Simulation summary

Calculations on CdZn$_{2}$F$_{6}$ (Pnma, #62) with r2SCAN yield a mean atomic volume of 12.1 Å³/atom.
With r2SCAN, we obtain for LiCa3NiO6 (R-3c) a mean atomic volume of 11.1 Å³/atom.
Calculations on Sr$_{2}$Pa$_{3}$Hf$_{5}$N$_{10}$ (C2/m, #12) with r2SCAN yield a mean atomic volume of 13.5 Å³/atom.
Calculations on TlBa$_{2}$AlS$_{4}$ (Pnma, #62) with r2SCAN+rVV10 yield a mean atomic volume of 27.4 Å³/atom.
With r2SCAN, we obtain for Hf$_{11}$Ge$_{2}$N$_{10}$ (R$\bar{3}$m, #166) a mean atomic volume of 12.6 Å³/atom.
With r2SCAN, we obtain for Ba$_{3}$SrGe$_{2}$ (P$\bar{6}$2m, #189) a mean atomic volume of 37.5 Å³/atom.
Calculations on calcium gallate (P2$_{1}$/m, #11) with r2SCAN yield a mean atomic volume of 11.3 Å³/atom. When CaGa2O4 (P21/c) is measured, the volume is 13.29 Å³/atom (diffraction).
With r2SCAN, we obtain for ScSiS$_{3}$ (R$\bar{3}$, #148) a mean atomic volume of 22.1 Å³/atom.
With r2SCAN, we obtain for HfTi$_{2}$N$_{3}$ (Immm, #71) a mean atomic volume of 10.3 Å³/atom.
Calculations on Ti$_{5}$Cu$_{4}$ (I4/mmm, #139) with r2SCAN yield a mean atomic volume of 14.4 Å³/atom.
Calculations on Y$_{8}$Rh$_{5}$O$_{8}$(OH)$_{4}$Se$_{4}$S$_{4}$ (P2/m, #10) with r2SCAN+D4 yield a mean atomic volume of 14.4 Å³/atom.
Calculations on As2CuF2GaLa4 (P6_3/mmc, No. 194) with PBEsol yield a mean atomic volume of 22.8 Å³/atom.